DFT results

At the DFT-HSE06 level, the CaSrPCl(110) surface (P4/mmm, tetragonal) (slab thickness = 6.1 Å) shows a calculated energy gap of 2.02 eV.
At the PBE0@PBE level, a two-dimensional structure of 3R-tungsten disulfide (R3m, rhombohedral) (4-layer) shows a calculated energy gap of 2.17 eV. Measurements on WS2 (R3m) find an optical gap of 1.95 eV (film, 1 layer, 295 K, micro-photoluminescence peak).
According to DFT-HSE06, the (111) surface plane of diamond (carbon) (H-terminated 12.3 Å slab) has a calculated energy gap of 3.32 eV. Experiment gives bulk C (diamond, Fd-3m) a band gap of 5.5 eV (300 K).
According to DFT-PBEsol, Sn₂Pb₂TeSe₃ (I4/mmm, tetragonal) has a calculated energy gap of 0.16 eV.
At the DFT-PBEsol level, the α-cadmium sulphate(100) surface (slab thickness = 6.5 Å) shows a calculated energy gap of 3.05 eV.
According to HSE06@PBE, Al₂In₃As₄Sb (P1, triclinic) has a calculated energy gap of 1.00 eV.
According to HSE06@PBE, orthorhombic tridymite (silica) (C222₁, orthorhombic) has a calculated energy gap of 7.42 eV. Experimentally, SiO2 (amorphous) has a band gap of 9.1 eV.
According to PW91, the W₂Ta(001) surface (Fmmm, orthorhombic) (slab thickness = 20.3 Å) has a calculated energy gap of 0.00 eV.
At the vdW-DF-cx level, the Ti₄CN(100) surface (I4̄m2, tetragonal) (slab thickness = 8.3 Å) shows a calculated energy gap of 0.00 eV.
According to DFT-PBEsol, the PbCoNb(110) surface (F4̄3m, cubic) (slab thickness = 8.5 Å) has a calculated energy gap of 0.00 eV.
According to DFT-PBE, the (010) surface of WMo2 (Fmmm) (6.7 Å film) has a calculated energy gap of 0.00 eV.
According to HSE06@PBE, a slab model of the (110) surface of mercury telluride (HgTe) (about 7 Å thick, with selenium in place of the outermost tellurium) has a calculated energy gap of 0.98 eV.